PbCd2SSe2 (P-3m1) (+3.6% biaxial strain in the (0001) plane, other dimensions held) was studied in PET-MAD-S 1.6 (machine-learned potential) (remark: without LO-TO splitting), where its maximum zone-center phonon frequency (no LO-TO splitting) equals 195 cm⁻¹. rock-salt MgS (Fm-3m) was studied in PET-OMAD-S (machine-learned potential) (remark: without LO-TO splitting), where its maximum zone-center phonon frequency (no LO-TO splitting) equals 250 cm⁻¹. Experiment gives it a highest zone-centre phonon of 240 cm⁻¹ (infrared spectroscopy). Within GFN1-xTB (tight binding), trigonal In3P2As (P3m1) (remark: without LO-TO splitting) is found to have a maximum zone-center phonon frequency (no LO-TO splitting) of 336 cm⁻¹. tetragonal HfTiNb2O8 (I-42m) was studied in MACE-MPA-0 (machine-learned potential) (remark: without LO-TO splitting), where its maximum zone-center phonon frequency (no LO-TO splitting) equals 674 cm⁻¹. Within PBEsol, rhombohedral Ag2TaNbO6 (R-3) (remark: without LO-TO splitting) is found to have a maximum zone-center phonon frequency (no LO-TO splitting) of 883 cm⁻¹. InN (indium nitride) was studied in PET-OMAD-S (machine-learned potential) (remark: without LO-TO splitting), where its maximum zone-center phonon frequency (no LO-TO splitting) equals 554 cm⁻¹. When InN (F-43m) is measured, the highest zone-centre phonon is 457 cm⁻¹ (film, Raman scattering). Within PBE, tetragonal Pb2AlTaO6 (P4/mmm) (remark: without LO-TO splitting) is found to have a maximum zone-center phonon frequency (no LO-TO splitting) of 702 cm⁻¹. Within r²SCAN+D3(BJ), rock salt potassium fluoride (remark: without LO-TO splitting) is found to have a maximum zone-center phonon frequency (no LO-TO splitting) of 206 cm⁻¹. When it is measured, the highest zone-centre phonon is 185.8 cm⁻¹. Within MACE-MPA-0 (machine-learned potential), NaNdZr2O6 (Fm-3m) (remark: without LO-TO splitting) is found to have a maximum zone-center phonon frequency (no LO-TO splitting) of 849 cm⁻¹. Within PBE+D3(BJ), tetradymite-type Sb2SeTe2 (+2.25% biaxial strain in the (0001) plane) (remark: without LO-TO splitting) is found to have a maximum zone-center phonon frequency (no LO-TO splitting) of 172 cm⁻¹. When unstrained Sb2SeTe2 (rhombohedral tetradymite-type, R-3m) is measured, the highest zone-centre phonon is 168 cm⁻¹ (300 K, polarised micro-Raman). Within PBEsol, cubic PtCuGa (F-43m) (on the lattice of PtCuNi) (remark: without LO-TO splitting) is found to have a maximum zone-center phonon frequency (no LO-TO splitting) of 280 cm⁻¹. trigonal Al2GaNP2 (P3m1) (at 4.5 GPa) was studied in PET-OMAD-S+D3(BJ) (machine-learned potential) (remark: without LO-TO splitting), where its maximum zone-center phonon frequency (no LO-TO splitting) equals 711 cm⁻¹.